According to DFT (PBEsol), a Hf substitutional on Pu in rocksalt PuSe (1 in 16) (remark: doubtful) has a substitution energy of 1.50 eV.
At the DFT (PBEsol) level, a neutral vacancy on the O sublattice (site 2 of 2) in tetragonal Sr2AlNbO6 (space group I4/m) (40-atom cell) shows a calculated widest gap near the Fermi level of 2.524 eV and a calculated gap between filled and empty levels of 0.417 eV.
According to vdW-DF, a neutral Ba-on-K antisite in K2BaMnV2O8 (space group P-3m1) (28-atom cell, from the pure elements) (remark: doubtful: it includes the strain energy of another functional's geometry) has a formation energy of -0.57 eV.
At the HISS level, the (110) facet of cubic V3W (space group Fm-3m) (8.5 Å film) shows a work function of 4.98 eV.
According to r2SCAN meta-GGA, tetragonal La5AgSe8 (space group I-4) has a calculated widest gap near the Fermi level of 1.714 eV and a calculated gap between filled and empty levels of 1.714 eV.
At the r2SCAN meta-GGA level, the (100) facet of orthorhombic SrO2 (space group Cmcm) (10.3 Å film) shows an electron affinity of 1.27 eV.
At the HISS level, trigonal Ru2Ni5Ge2Si2 (space group P3m1) shows a density of states within about 0.4 eV of the Fermi level of 0.256 states/eV per atom.
According to BEEF-vdW, Ca3Mn6S2I16 (space group C2/m) (close pair) has a net spin moment of the cell of 28 μB and a largest spin moment on one atom of 4.385 μB.
At the r2SCAN meta-GGA level, Ca2NH (space group Fd-3m) shows a volume of 16.0 Å³ per atom. Experiment gives it a volume of 16.28 Å³/atom (293 K, diffraction).
At the DFT (PBEsol) level, the (10-10) surface of Pd6SnTe2 (space group P-62m) (19.3 Å film) shows a mean distance to the nearest neighbour of 2.667 Å, a distance between the film's outermost nuclei of 17.37 Å and a shortest distance between two atoms of 2.584 Å.
At the PET-OMAD-S+D3(BJ) (machine-learned potential) level, the (110) facet of tetragonal Al2GeSe (space group I-42d) (8.1 Å film) shows a surface energy of 0.89 J/m².
According to HSE06 hybrid DFT, monoclinic Rb2BaCd2Se2S2 (space group Cm) has a density of 4.211 g/cm³, a mean distance to the nearest neighbour of 2.859 Å, a lattice constant a of 17.17 Å, a lattice constant b of 4.417 Å, a lattice constant c of 8.527 Å and a β of the conventional cell of 113.0 °.